Simulation summary

| Crystal | Symmetry | System | Theory | Result | measured |
|---|---|---|---|---|---|
| KLi$_{2}$As | Pmmn | - | r2SCAN+rVV10 | E$_{f}$ -0.71 eV/atom | - |
| HfTi$_{2}$B$_{6}$ | P6/mmm | - | PBEsol, quasi-harmonic to first order | average linear thermal expansion coefficient at 300 K (PBEsol) 4.9 10⁻⁶/K; mean linear CTE (300–1000 K, PBEsol) 6.8 10⁻⁶/K; Grüneisen γ (PBEsol, 300 K) 1.32 | - |
| NaNb$_{3}$O$_{8}$ | Pmmn | - | DFT-r2SCAN | cell volume per atom 14.2 Å³ per atom | volume 14.05 Å³/atom (diffraction) |
| NaLa$_{2}$FeO$_{6}$ | R$\bar{3}$ | - | r2SCAN+U | net magnetic moment μ 0.00 μB/atom | - |
| TiTa$_{2}$GaC$_{2}$ | P6$_{3}$/mmc | spin-unpolarized | DFT-PBE | calculated VBM–CBM gap 0.00 eV | - |
| post-perovskite Fe$_{2}$O$_{3}$ | Cmcm | - | r2SCAN+U | E$_{f}$ -1.53 eV/atom | Fe2O3 (R-3c): formation enthalpy -824.2 kJ/mol |
| Cs$_{2}$WO$_{4}$ | Pnma | - | DFT-HSE06 | cell volume per atom 24.5 Å³ per atom | - |
| LaZrGe | I4/mmm | - | DFT-r2SCAN | net magnetic moment μ 0.53 μB/atom | - |
| CdVAsO$_{6}$ | Cm | - | DFT-HSE06 | calculated direct gap E$_{g}$^dir 3.53 eV | - |
| Co2Mn3O8 | C2/m | - | r2SCAN+U | ρ 5.00 g cm⁻³ | Co2Mn3O8 (orthorhombic, Pmn21): density 5.13 g/cm³ |
| RbBaPdS7 | Cm | - | r2SCAN+rVV10 | net magnetic moment μ 0.00 μB/atom | - |
| Li2SrSnS4 | I-42m | gap: HSE06, wavelength: 589, thickness: 500 | PBE with spin-orbit coupling, by independent particles and with the shift to HSE06's gap, where absorption reaches 1 per μm | photon energy at α = 1 × 10⁴ cm⁻¹ including spin-orbit coupling (SOC) 4.03 eV | - |